First-principles data

Within r²SCAN+D3(BJ), In4Se3S in R3m (-1% biaxial strain in the (0001) plane) is found to have a calculated min. direct gap of 1.099 eV.
Within r²SCAN50, Cd3Hg2S4Te in #44 (at 1 GPa) is found to have a calculated min. direct gap of 3.002 eV.
Within r²SCAN+D3(BJ), ScHfTaO6 in #102 (+1.5% uniaxial deformation along [100]) is found to have a calculated min. direct gap of 4.044 eV.
Within optB86b-vdW, BTe in #42 is found to have a calculated min. direct gap of 2.434 eV.
Within evGW0@PBEsol, ordered SrTe0.25Se0.75 in #123 is found to have a calculated min. direct gap of 3.373 eV.
Within AM05, YNbO4 (yttrium niobate) in #13 (at 7.5 GPa) is found to have a calculated min. direct gap of 3.779 eV. In experiments on YNbO4 (monoclinic fergusonite, C2/c) at ambient pressure, the band gap is 4.56 eV (powder, 300 K, diffuse reflectance).
C2BrNO in #2 (at 4.5 GPa) was studied in DD-PBE0, where its calculated min. direct gap equals 5.050 eV.
Ba2AuP in #225 was studied in hybrid DFT (HSE06), where its calculated min. direct gap equals 1.327 eV.